Simulation summary

Compound & Space group & Case & expt. & Method & Remark & Static ε$_{r}$ \\
\hline
NaCl-type lithium iodide & - & - & static permittivity 16.85 & DFT-PBE & - & 20.9 \\
orthorhombic tridymite (silica) & No. 20 & - & SiO2 (amorphous, silica glass): static permittivity 3.8 (298 K) & DFT-PBEsol & - & 4.0 \\
dolomite (CaMgC$_{2}$O$_{6}$) & - & (0001)-plane biaxial strain: -3.6% & unstrained CaMgC2O6 (dolomite, R-3): static permittivity 6.8 (mean value for natural mineral) & DFT-PBEsol & - & 8.1 \\
gallium nitride (GaN) & - & - & static permittivity 9 (hexagonal, 298 K) & DFT-PBE & - & 10.8 \\
tetragonal lithium hydroxide (LiOH) & No. 129 & (001)-plane biaxial strain: +2% & - & DFT (LDA) & - & 9.1 \\
AlN & Fm-3m & at 3 GPa & AlN (wurtzite, P63mc) at ambient pressure: static permittivity 8.5 (approximate) & PW91 & - & 18.8 \\
cubic boron nitride & - & 3 GPa & BN (zincblende, F-43m) at ambient pressure: static permittivity 7.1 & r2SCAN+D3(BJ) & - & 6.8 \\
tetragonal hafnium oxide & - & -1% [001] uniaxial strain & unstrained HfO2 (phase not stated): static permittivity 21 (approximate value) & DFT-PBE & - & 153.6 \\
rhombohedral MgZnO$_{2}$ & No. 166 & (0001)-plane biaxial strain: +1% & - & DFT-PBE & - & 19.6 \\
orthorhombic MgGeN2 & Pna21 & -2.25% biaxial strain in the (001) plane & - & DFT-PBE & - & 8.9 \\
rhombohedral InGa$_{4}$AlP$_{6}$ & No. 146 & (0001)-plane biaxial strain: -1% & - & DFT-PBEsol & - & 12.2 \\
tetragonal ceria (CeO$_{2}$) & No. 136 & - & CeO2 (cubic, Fm-3m): static permittivity 26 & DFT-PBEsol & - & 25.7 \\
TiSiC2 & R3m & - & - & DFT-PBEsol & - & 20.1 \\
double perovskite Ba$_{2}$CaMoO$_{6}$ & - & (001)-plane biaxial strain: -3% & - & DFT-PBE & - & 75.6 \\
trigonal Ga$_{2}$AlPAs$_{2}$ & No. 156 & -1.2% [0001] uniaxial strain & - & DFT-PBE & doubtful & 13.7 \\
wurtzite ZnSe & P63mc & +1.5% biaxial strain in the (0001) plane, other dimensions held & unstrained ZnSe (F-43m): static permittivity 9.2 (300 K) & DFT-PBEsol & doubtful & 10.4 \\
cubic mercuric fluoride & - & 2.5 GPa & - & DFT-PBEsol & doubtful & 10.1 \\
orthorhombic GeSiO$_{4}$ & No. 65 & (001)-plane biaxial strain: +2% & - & DFT-PBEsol & - & 14.1 \\
wurtzite magnesium oxide & No. 186 & - & MgO (phase not stated): static permittivity 10 (77 K, at 10 GHz) & DFT-PBEsol & - & 6.0 \\
tetragonal lithium indium oxide (LiInO$_{2}$) & No. 129 & (001)-plane biaxial strain: +0.75% & - & PBE+D3(BJ) & doubtful & 71.8 \\
3R-MoS2 & R3m & -3% biaxial strain in the (0001) plane, other dimensions held & unstrained MoS2 (2H, P63/mmc): static permittivity 6.28 (single crystal, along c, 298 K, derived from single-oscillator fit, infrared reflectance) & PBE+D3(BJ) & - & 13.3 \\
cubic barium yttrium tantalate (Ba$_{2}$YTaO$_{6}$) & No. 225 & -2% [110] uniaxial strain & unstrained Ba2YTaO6 (Fm-3m): static permittivity 37.3 (ceramic, microwave frequency) & DFT-PBE & - & 59.2 \\
rhombohedral Al$_{2}$PAs & No. 160 & (0001)-plane biaxial strain: +0.5% & - & DFT-PBEsol & - & 11.1 \\
hexagonal AgYO$_{2}$ & No. 194 & - & - & DFT-PBEsol & - & 10.6 \\
tetragonal lithium zinc thiophosphate (LiZnPS$_{4}$) & No. 82 & - & - & DFT-PBEsol & - & 7.7 \\
cubic hafnium silicate (HfSiO$_{4}$) & No. 216 & (001)-plane biaxial strain: -0.8% & unstrained HfSiO4 (I41/amd): static permittivity 9.71 (powder, LCR meter at 1 MHz) & DFT-PBE & - & 3.9 \\
tetragonal SnSiO$_{4}$ & No. 82 & (110)-plane biaxial strain: -0.5% & - & DFT-PBEsol & - & 5.0 \\
ScAl5N6 & C2/m & +2% uniaxial strain along [010], other dimensions held & - & DFT-PBEsol & - & 26.1 \\
InYO3 & P3m1 & - & InYO3 (P63cm): static permittivity 10 (295 K, impedance spectroscopy) & DFT-PBEsol & - & 23.6 \\
tetragonal Ba$_{2}$HfZrO$_{6}$ & No. 123 & biaxially strained by -2.4% in the (110) plane, cell otherwise fixed & - & DFT-PBEsol & - & 46.3 \\
2H-YCuO$_{2}$ & No. 194 & - & - & DFT (r2SCAN) & - & 10.3 \\
orthorhombic HfSnO$_{4}$ & No. 65 & biaxially strained by -2.25% in the (001) plane, cell otherwise fixed & - & DFT-PBEsol & - & 16.2 \\